First-principles data

SnCoMnZr (space group F-43m)
functional: BEEF-vdW
frequency of the lowest Γ-point optical mode (negative values denote imaginary frequencies): 189.7 1/cm

CrPtNi6 (space group P4/mmm)
functional: PET-OMat-S (machine-learned potential)
V/N: 11.5 A^3/atom

RhBaSO6 (space group P312), under +0.75% shear between [0001] and [11-20]
functional: DFT-HSE06
remark: doubtful: the cells may differ in a second way, such as a distortion that only some of them made, so their differences needn't come from the stated change
theoretical energy gap: 1.54 eV

In2Te3 (space group Imm2)
functional: vdW-DF-C09
theoretical energy gap: 0.00 eV
experimental value: In2Te3 (α, F-43m): band gap = 1.1 eV (298 K)

In2Cu2MgS5 (space group P1), Cm-ordered
functional: DFT-HSE06
theoretical energy gap: 1.31 eV

AlTa5 (space group C2/m), P = 9 GPa
functional: HISS
N(E) within ~0.2 eV of EF: 0.489 states/eV per atom

Rn (space group P63/mmc)
functional: HSE06+D3
density ρ: 4.782 g/cm^3
nearest-neighbor distance averaged over all atoms: 4.777 angstrom
lattice constant a: 4.777 angstrom
c-axis length: 7.804 angstrom
⟨dNN⟩ (Rn site, 12-fold coordination): 4.777 angstrom

ordered ZnS0.2Te0.8 (space group I-4)
functional: WC
V/N: 26.7 A^3/atom

PbGeTe6 (space group P4/mmm), under biaxial strain of +2.4% in the (110) plane, other dimensions fixed
functional: MACE-MPA-0 (machine-learned potential)
E(ε) − E(0): 10.15 meV per atom
half-trace of the in-plane stress tensor (compression negative): 2.016 GPa

C16H12S2 (space group P21)
functional: rVV10
remark: doubtful
directionally averaged hole effective mass (harmonic mean): 5.599 m_e

GaLiC4N4 (space group P-43m)
functional: SCAN+rVV10
electron band mass: 2.12 m_e

Al4Ag (space group R-3m), -3.6% strain applied along the [1-100] axis
functional: vdW-DF3-opt2
N(E) within ~0.2 eV of EF: 0.308 states/eV per atom

Ga4PdCo2Ir (space group R-3m)
functional: HSE12s
theoretical energy gap: 0.00 eV

C12H10As2Te2 (space group P1)
functional: DFT (LDA)
electron band mass: 2.83 m_e

InCs2Cl5 (space group P4/mmm)
functional: r2SCAN+SOC
electron band mass: 0.66 m_e

ScHI2 (space group R3m), under +1.5% shear between [1-100] and [0001]
functional: M11-L
directionally averaged hole effective mass (harmonic mean): 1.208 m_e

FeSn2 (space group Fddd), spins ferromagnetic
functional: DFT (LDA)
N(E) within ~0.4 eV of EF: 0.794 states/eV per atom
spin polarization near the Fermi level: -29.02 %
maximum local spin moment: 1.683 Bohr magnetons
experimental value: FeSn2 (I4/mcm): ordered moment = 1.7 μB (for Fe, at 5 K)

ZnAu2O4 (space group I41/a)
functional: MACE-MPA-0 (machine-learned potential)
remark: without LO-TO splitting
highest optical phonon frequency at Γ: 570 1/cm

Al6Cu2NiPt (space group P3m1), (0001)-plane biaxial strain: +1%
functional: AM05
N(E) within ~0.2 eV of EF: 0.195 states/eV per atom

MoV2Se6 (space group P-6m2)
functional: rev-vdW-DF2
magnetization M: 0.18 μ_B/atom

C20H18F2N2O4 (space group P-1)
functional: MS-B86bl
theoretical energy gap: 1.42 eV

ZnMgCa2N (space group P4/mmm)
functional: DFT-HSE06
V/N: 20.7 A^3/atom

Pb2Zr (space group Fddd)
functional: SevenNet-l3i5 (machine-learned potential)
remark: without LO-TO splitting
highest optical phonon frequency at Γ: 168 1/cm

BaAs2O6 (space group C2/c), +0.75% strain applied along the [001] axis
functional: DFT-PBEsol
remark: doubtful
directionally averaged hole effective mass (harmonic mean): 1.753 m_e

BiTe (space group Fm-3m), (001)-plane biaxial strain: +1.5%
functional: DFT-PBEsol
N(E) within ~0.2 eV of EF: 0.784 states/eV per atom
mean carrier speed at the Fermi energy: 11.62 10⁵ m/s
E(ε) − E(0): 5.974 meV per atom
half-trace of the in-plane stress tensor (compression negative): 1.920 GPa

Cu7Ag3 (space group C2/m)
functional: EAM (force field)
Hill shear modulus: 17.96 GPa
polycrystalline Young's modulus (Hill): 51.08 GPa
Poisson's ratio (Voigt–Reuss–Hill average): 0.422
polycrystalline P-wave velocity: 3.807 km/s
polycrystalline transverse sound velocity: 1.396 km/s
Debye temperature from elastic constants: 196.5 K

BaF2 (space group P4/nmm), -1.5% uniaxial strain along [110]
functional: HSE06+BSE
exciton binding energy (lowest direct state): 1.186 eV
E_opt (first bright exciton): 7.288 eV
589 nm refractive index with excitonic contributions included: 1.660
experimental value: unstrained BaF2 (Fm-3m): refractive index = 1.46 (infrared window material)

Ru7Ir (space group Fm-3m), under +0.75% shear between [110] and [001]
functional: MACE-MPA-0 (machine-learned potential)
E(ε) − E(0): 0.699 meV per atom
τ: 2.124 GPa

Co3PdGeSi3 (space group R3)
functional: DFT-r2SCAN
lattice constant a: 6.380 angstrom
c-axis length: 8.006 angstrom
density ρ: 7.769 g/cm^3
nearest-neighbor distance averaged over all atoms: 2.341 angstrom
d_min(Pd–first shell): 2.429 angstrom
longest Pd bond length in the first coordination shell: 2.823 angstrom

ordered Bi2Se1.5Te1.5 (space group R3m), +0.8% strain applied along the [11-20] axis
functional: HSE06+D3
lattice constant a: 4.250 angstrom
c-axis length: 60.50 angstrom
density ρ: 7.627 g/cm^3
nearest-neighbor distance averaged over all atoms: 2.998 angstrom
d_min(Bi–first shell): 2.862 angstrom
longest Bi bond length in the first coordination shell: 3.094 angstrom

Al4Cu2WNb (space group C222), C222-ordered
functional: DFT-PBEsol
N(E) within ~0.4 eV of EF: 0.601 states/eV per atom
frequency of the highest optical mode at Γ in the computed cell: 422.9 1/cm
total energy with respect to the C2-ordered phase: 1.444 meV per atom

RhHf3 (space group Pm-3n)
functional: DFT (LDA)
theoretical energy gap: 0.00 eV